Calculated properties

Formula	Space group	Theory	Remark	Calculated band gap [eV]	lab value
tetragonal Sr₃AlSbO₇	No. 107	HSE06	-	2.86	-
VO(SO4)·6H2O	P-1	HSE06	-	4.49	-
TlCeHgSe3	Cmcm	r2SCAN+rVV10	-	0.61	-
orthorhombic Y₃MoC₃	No. 63	r2SCAN	-	0.00	-
trigonal Bi₂Ge₂S₅	No. 164	GW (G0W0 from r2SCAN)	-	1.01	-
tetragonal Nb₆NiPd	No. 139	r2SCAN	-	0.00	-
Y2P	Pnma	r2SCAN	-	0.00	-
orthorhombic Ca₆Ag₂Ga	No. 69	r2SCAN	-	0.00	-
Nb6GeSb	Pm-3	r2SCAN	-	0.00	-
CdScPuO6	P-31c	HSE06	-	2.76	-
hexagonal ErNiP	No. 194	HSE06	4f levels left out	0.00	-
monoclinic C₉H₄BrNS₃	No. 15	r2SCAN+rVV10	-	2.05	-
tetragonal CoMnFeO₄	No. 91	r2SCAN+U	-	0.52	-
RbCo2SnCl8	R-3	HSE06	-	0.81	-
tetragonal ZnAu₂SiTe₄	No. 121	r2SCAN+rVV10	-	0.00	-
C14H12N4O3S	P21	HSE06	-	2.94	-
tetragonal Cr₃Pd₁₂Al	No. 123	r2SCAN	-	0.00	-
Co2FeO4	Imma	HSE06	-	2.29	-
Sr2FeOsO6	Fm-3m	HSE06	-	1.79	-
C8H14O6	P21	r2SCAN+rVV10	-	6.16	-
tetragonal Ba₂In₂O₅	No. 123	HSE06	-	1.45	Ba2In2O5 (Ima2): optical gap = 2.94 eV (at an unstated temperature, by diffuse reflectance spectroscopy, on a polycrystal)
monoclinic Tl₃Sm₂BiSe₆	No. 12	HSE06	4f levels left out	1.19	-
monoclinic Cs₃LaF₆	No. 12	r2SCAN	-	6.55	-
rhombohedral PdCr₃Te₈	No. 166	r2SCAN+rVV10	-	0.00	-
triclinic Cd₂B₂O₅	No. 2	HSE06	-	4.36	-
tetragonal LiCa₂Pt₄Si₃	No. 115	r2SCAN	-	0.00	-
LaNiSn3	Pmn21	r2SCAN	-	0.00	-
Li3Mn2Cr2O8	P-1	HSE06	-	2.44	-
Ba2GdAmO6	Fm-3m	r2SCAN	-	1.75	-
hexagonal RuTa₃S₆	No. 182	HSE06	-	0.00	-
orthorhombic La₂NiCu	No. 38	r2SCAN	-	0.00	-
trigonal Li₄P₂S₆	No. 164	HSE06	-	3.72	Li4P2S6 (trigonal P321): band gap = 3.74 eV (powder, diffuse reflectance spectroscopy)